Computed values

At the r2SCAN+rVV10 level, PtIrGe₂ (Pmc2₁, no. 26) shows an enthalpy of formation of -0.5 eV atom⁻¹.
At the vdW-DF-C09 level, RuCu₂Al (F4̄3m, no. 216) shows an enthalpy of formation of -0.2 eV atom⁻¹.
According to r2SCAN+rVV10, TaRhNiCu (I4̄m2, no. 119) has an enthalpy of formation of -0.4 eV atom⁻¹.
According to optB88-vdW, KPdS₆Br (P312, no. 149) (remark: doubtful: it relaxed to a cell whose proportions differ from the given one's by over 8%) has an enthalpy of formation of 0.1 eV atom⁻¹.
According to WC, ordered Cd₀.₇₅Zn₀.₂₅S (Pmm2, no. 25) (remark: doubtful: it includes the strain energy of another functional's geometry) has an enthalpy of formation of -0.7 eV atom⁻¹.
According to DFT-PBEsol, NaTlTe₂ (P4̄m2, no. 115) has an enthalpy of formation of -0.3 eV atom⁻¹.
According to BEEF-vdW, BaMgCu₂ (R3̄m, no. 166) has an enthalpy of formation of -0.1 eV atom⁻¹.
At the WC level, SnGe9 (Imm2) (remark: doubtful: it includes the strain energy of another functional's geometry) shows an enthalpy of formation of 0.0 eV atom⁻¹.
At the DFT-HSE06 level, Sr₆Te₅Se (C2/m, no. 12) shows an enthalpy of formation of -2.0 eV atom⁻¹.
According to r2SCAN+D3(BJ)-ATM, Li₂AlRhO₄ (P2/m, no. 10) (remark: doubtful: it includes the strain energy of another functional's geometry) has an enthalpy of formation of -2.2 eV atom⁻¹.
According to DFT-PBEsol, BeAlB (F4̄3m, no. 216) has an enthalpy of formation of 0.0 eV atom⁻¹.
At the DFT-HSE06 level, MoInO₄ (I4₁md, no. 109) shows an enthalpy of formation of -1.7 eV atom⁻¹.
According to DFT-PBEsol, V₄Mn₂Ir₅Ru (I4/mmm, no. 139) has an enthalpy of formation of -0.2 eV atom⁻¹.
At the PET-OMAD-S (machine-learned potential) level, KBeP (P6₃/mmc, no. 194) shows an enthalpy of formation of -0.4 eV atom⁻¹.
According to DFT-HSE06, ordered HgSe₀.₇₅Te₀.₂₅ (Amm2, no. 38) has an enthalpy of formation of -0.3 eV atom⁻¹.
According to DFT-PBEsol, YCrF6 (Fm-3m) has an enthalpy of formation of -3.4 eV atom⁻¹.
At the SevenNet-0 (machine-learned potential) level, CdRuNiPb (F4̄3m, no. 216) shows an enthalpy of formation of 0.2 eV atom⁻¹.
According to MS2, LaPtGe₃ (I4mm, no. 107) (remark: doubtful: it includes the strain energy of another functional's geometry) has an enthalpy of formation of -0.8 eV atom⁻¹.
At the DFT-PBEsol level, K₂CaTiS₄ (P2/m, no. 10) shows an enthalpy of formation of -1.5 eV atom⁻¹.
At the rMS-RPBEl level, L10 PdCu (P4/mmm, no. 123) shows an enthalpy of formation of -0.1 eV atom⁻¹. Experimentally, PdCu (Pm-3m) has a formation enthalpy of -25.3 kJ/mol, or -0.131 eV/atom.
According to DFT (LDA), IrCuZn₄Si₂ (P6̄m2, no. 187) has an enthalpy of formation of -0.1 eV atom⁻¹.
According to vdW-DF3-opt1, NbAgGa₂ (P4/mmm, no. 123) has an enthalpy of formation of -0.2 eV atom⁻¹.
At the DFT-r2SCAN level, Ag₂PbTiS₂Se₂ (C2, no. 5) shows an enthalpy of formation of -0.7 eV atom⁻¹.
According to DFT (LDA), VPtS₃Te (P3m1, no. 156) (remark: doubtful: it includes the strain energy of another functional's geometry) has an enthalpy of formation of -0.6 eV atom⁻¹.
At the DFT-PBEsol level, CsHS (cesium hydrosulfide) (P2₁/m, no. 11) shows an enthalpy of formation of -0.8 eV atom⁻¹. Experimentally, CsHS (Pm-3m) has a formation enthalpy of -263 kJ/mol (298 K).
At the vdW-DF-cx level, ZrTaSnTe₆ (P3m1, no. 156) (remark: doubtful: it includes the strain energy of another functional's geometry) shows an enthalpy of formation of -0.4 eV atom⁻¹.
According to TM, Au₂Si (Cmcm, no. 63) (remark: doubtful: it relaxed to a cell whose proportions differ from the given one's by over 8%) has an enthalpy of formation of 0.1 eV atom⁻¹.
At the DFT-PBEsol level, PtNi₂Si₃ (P4/mmm, no. 123) shows an enthalpy of formation of -0.3 eV atom⁻¹.
According to SOGGA, MoCu2 (C2/c) has an enthalpy of formation of 0.3 eV atom⁻¹.
At the DFT (LDA) level, Ti4GaC2S (P-6m2) shows an enthalpy of formation of -1.2 eV atom⁻¹.
At the rVV10 level, Sn₃S₅Se (P31m, no. 157) shows an enthalpy of formation of -0.5 eV atom⁻¹.
At the DFT-HSE06 level, Ge₇C (Cm, no. 8) shows an enthalpy of formation of 0.4 eV atom⁻¹.